{"compound": "GeSi5", "space_group": "C2/m, monoclinic", "system": "-1.5% uniaxial strain along [010]", "method": "r2SCAN0", "theoretical bandgap [eV]": 1.5}
{"compound": "CoPd3Si4", "space_group": "Pm", "system": "+1.2% biaxial strain in the (001) plane", "method": "PET-MAD-S 1.6 (machine-learned potential)", "energy relative to the unstrained structure [meV atom⁻¹]": 3.026, "⟨σ∥⟩ (tension positive) [GPa]": 2.867}
{"compound": "ReAg2Cl6", "space_group": "R-3, rhombohedral", "method": "rev-vdW-DF2", "maximum spin magnetic moment on a single atom [μB]": 2.260}
{"compound": "SiGe5N8", "space_group": "Pm, monoclinic", "system": "-0.75% uniaxial strain along [001]", "method": "DFT-r2SCAN", "a-axis length [Å]": 7.973, "b lattice parameter [Å]": 3.054, "lattice parameter c [Å]": 7.921, "density ρ [g/cm^3]": 4.983, "mean nearest-neighbour distance [Å]": 1.803, "min. N–1NN distance [Å]": 1.731}
{"compound": "B2NP", "space_group": "P-6m2, hexagonal", "method": "DFT (LDA)", "remark": "without LO-TO splitting", "maximum zone-center phonon frequency (no LO-TO splitting) [cm^-1]": 1381}
{"compound": "InCd3", "space_group": "Pm-3m, cubic", "method": "PET-OMat-S (machine-learned potential)", "formation energy [eV per atom]": 0.0}
{"compound": "ScAl3N4", "space_group": "P3m1", "system": "on the lattice of GaAl3N4", "method": "DFT (LDA)", "harmonic mean of the directional hole effective masses [mₑ]": 1.207}
{"compound": "Cu2Al2S3Se", "space_group": "C2", "method": "DFT-PBEsol", "density ρ [g/cm^3]": 3.905, "mean nearest-neighbour distance [Å]": 2.289, "a-axis length [Å]": 11.86, "b lattice parameter [Å]": 5.343, "lattice parameter c [Å]": 5.340, "interaxial angle β in the conventional cell [°]": 116.5}
{"compound": "CdZnS2", "space_group": "P-4m2, tetragonal", "method": "PET-OMat-S+D3(BJ) (machine-learned potential)", "total energy with respect to the R3m structure [meV atom⁻¹]": -15.64}
{"compound": "CuIn2O4", "space_group": "Fd-3m", "method": "DFT-r2SCAN", "remark": "doubtful: a missing or small moment may come from starting with too little spin, or none", "N(E) within ~0.4 eV of EF [states/eV per atom]": 0.627}
{"compound": "InTe", "system": "sheet", "method": "DFT-PBE", "CBM depth below vacuum [eV]": 3.7}
{"compound": "GaSe", "system": "2D form, +0.8% uniaxial strain along a shortest lattice vector", "method": "HSEsol", "theoretical Eg (direct) [eV]": 3.021}
{"compound": "TiW", "space_group": "Pm-3m, cubic", "system": "+1.2% uniaxial strain along [111]", "method": "RPBE", "mean atomic volume [Å³/atom]": 16}
{"compound": "half-Heusler TiRuSb", "method": "DFT (LDA)", "N(E) within ~0.2 eV of EF [states/eV per atom]": 1.432, "Fermi velocity averaged over the Fermi surface [10⁵ m/s]": 2.354}
{"compound": "wurtzite GaN", "space_group": "P63mc", "system": "-1.5% biaxial strain in the (11-20) plane", "method": "GFN1-xTB (tight binding)", "softest optical mode frequency at q = 0 (negative if unstable) [cm^-1]": 95.32}
{"compound": "CaSn2ZnSe4", "space_group": "P4mm, tetragonal", "method": "rev-vdW-DF2", "theoretical bandgap [eV]": 0.0}
{"compound": "TaNb3As2N2", "space_group": "Cm, monoclinic", "method": "MACE-MPA-0 (machine-learned potential)", "remark": "doubtful: it relaxed to a cell whose proportions differ from the given one's by over 8%", "mean atomic volume [Å³/atom]": 14}
{"compound": "B2 RuAl", "system": "+1.6% uniaxial strain along [001], other dimensions held", "expt.": "unstrained RuAl (Pm-3m): band gap = 0 eV (metallic, no gap)", "method": "DFT-PBEsol", "theoretical bandgap [eV]": 0.0}
{"compound": "TaNb5C2N4", "space_group": "C2/m, monoclinic", "system": "+0.8% biaxial strain in the (010) plane", "method": "DFT-r2SCAN", "a-axis length [Å]": 16.50, "b lattice parameter [Å]": 3.107, "lattice parameter c [Å]": 5.480, "density ρ [g/cm^3]": 9.092, "mean nearest-neighbour distance [Å]": 2.191, "min. C–1NN distance [Å]": 2.169}
{"compound": "wurtzite GaP", "space_group": "P63mc, hexagonal", "expt.": "GaP (F-43m): Poisson's ratio = 0.31 (single crystal), nanoindentation hardness = 12.5 GPa, longitudinal speed of sound = 6.32 km/s (298 K)", "method": "DFT-PBE", "elastic stiffness coefficient c13 [GPa]": 29.44, "elastic stiffness coefficient c33 [GPa]": 174.1, "elastic stiffness coefficient c44 [GPa]": 41.57, "Poisson's ratio (Hill)": 0.227, "Vickers hardness (empirical model) [GPa]": 7.632, "speed of sound (longitudinal, polycrystalline) [km s⁻¹]": 5.977}
{"compound": "K3Ta2NbO9", "space_group": "P4/mmm, tetragonal", "method": "DFT-r2SCAN", "mean atomic volume [Å³/atom]": 13}
{"compound": "Mn2GaAl2Si", "space_group": "P4mm, tetragonal", "method": "PET-OMat-S (machine-learned potential)", "compression modulus [GPa]": 121}
{"compound": "CoCu", "space_group": "P2/m, monoclinic", "method": "DFT (LDA)", "net magnetic moment μ [Bohr magnetons per atom]": 0.7}
{"compound": "wurtzite HgTe", "space_group": "P63mc, hexagonal", "expt.": "HgTe (coloradoite, F-43m): density = 8.09 g/cm³ (calculated from X-ray cell)", "method": "DFT (LDA)", "a-axis length [Å]": 4.557, "lattice parameter c [Å]": 7.481, "density ρ [g/cm^3]": 8.101, "mean nearest-neighbour distance [Å]": 2.794, "min. Hg–1NN distance [Å]": 2.794, "d_max from Hg to its first coordination shell [Å]": 2.800}